At the DFT (LDA) level, the lithium silver chloride Li5AgCl6 (C2/m, monoclinic) shows a volume per atom of 16.2 Å^3/atom.

At the DFT-PBEsol level, the yttrium niobium oxide YNbO4 (Cmmm, orthorhombic) shows a volume per atom of 13.0 Å^3/atom. In experiments on YNbO4 (C2/c), the volume is 12.22 Å³/atom (diffraction).

According to PET-MAD-S 1.6 (machine-learned potential), the palladium cadmium silicide PdCdSi (Fmmm, orthorhombic) (at 1.5 GPa) has a volume per atom of 16.8 Å^3/atom.

According to DFT-PBE, the cesium lead tin selenide Cs4PbSnSe6 (Cm, monoclinic) has a volume per atom of 43.5 Å^3/atom.

At the PW91 level, AlBN2 (P3m1, trigonal) (+1.5% biaxial strain in the (0001) plane) shows a volume per atom of 8.6 Å^3/atom.

According to DFT-r2SCAN, tetragonal GeS2 (I-42d) has a volume per atom of 24.3 Å^3/atom. When it is measured, the volume is 22.88 Å³/atom (diffraction).

According to rigid-ion Morse (force field), MgFe2O4 (I41/amd) (-0.8% uniaxial strain along [100]) has a volume per atom of 10.3 Å^3/atom. In the lab, unstrained MgFe2O4 (P4122) shows a volume of 9.98 Å³/atom (diffraction).

According to DFT (LDA), the aluminum antimonide AlSb (+1.5% biaxial strain in the (001) plane) has a volume per atom of 29.2 Å^3/atom. In experiments on unstrained AlSb (F-43m), the volume is 28.86 Å³/atom (diffraction).